Simulation summary

| Formula | Space group | System | observed | Functional | Remark | Highest zone-center phonon frequency [cm⁻¹] |
|---|---|---|---|---|---|---|
| WMoS2Se2 | P3m1 | - | - | r2SCAN+rVV10 | without LO-TO splitting | 443 |
| ZrNCl | - | 2D form, +2.4% biaxial strain in its plane | - | WC | without LO-TO splitting | 602 |
| In2GaAlN4 | Cm | - | - | r2SCAN | without LO-TO splitting | 699 |
| Ga2TeSe | - | sheet, +2% biaxial strain in its plane | - | PBEsol | without LO-TO splitting | 289 |
| InGa2As2Sb | I-4m2 | +2.4% shear strain between [110] and [001] | - | PET-OMat-S (machine-learned potential) | without LO-TO splitting | 226 |
| SnPb4Si | P3m1 | - | - | MACE-MPA-0 (machine-learned potential) | without LO-TO splitting | 261 |
| hexagonal diamond Si | - | +3.6% biaxial strain in the (0001) plane | unstrained Si (4-layer polytype, P63/mmc): highest zone-centre phonon = 516 cm⁻¹ (powder, Raman at room temperature) | SevenNet-0 (machine-learned potential) | without LO-TO splitting | 401 |
| MoCo2Al | P4/mmm | - | - | SevenNet-0 (machine-learned potential) | without LO-TO splitting | 325 |
| Ba3HfF10 | Pmmm | - | - | SevenNet-0 (machine-learned potential) | without LO-TO splitting | 521 |
| NaGaOS | P3m1 | - | - | SevenNet-l3i5 (machine-learned potential) | without LO-TO splitting | 421 |
| TiTa2CN2 | P-6m2 | - | - | PET-OMat-S (machine-learned potential) | without LO-TO splitting | 651 |
| ZnGeN2 | R3m | - | ZnGeN2 (Pna21): highest zone-centre phonon = 785.9 cm⁻¹ (single crystal, polarized micro-Raman) | PBE+D3 | without LO-TO splitting | 732 |
| B2NP | P3m1 | - | - | MACE-MPA-0 (machine-learned potential) | without LO-TO splitting | 731 |
| rock-salt PbSe | - | +0.8% biaxial strain in the (001) plane | unstrained PbSe (Fm-3m): zone-centre TO phonon = 44 cm⁻¹ (300 K) | PBE | without LO-TO splitting | 34 |
| In3Ga4As7 | R3m | - | - | PET-OMAD-S (machine-learned potential) | without LO-TO splitting | 257 |
| wurtzite GaSb | P63mc | - | GaSb (zinc blende, F-43m): highest zone-centre phonon = 225.6 cm⁻¹ (Raman scattering) | PET-OMat-S+D3(BJ) (machine-learned potential) | without LO-TO splitting | 221 |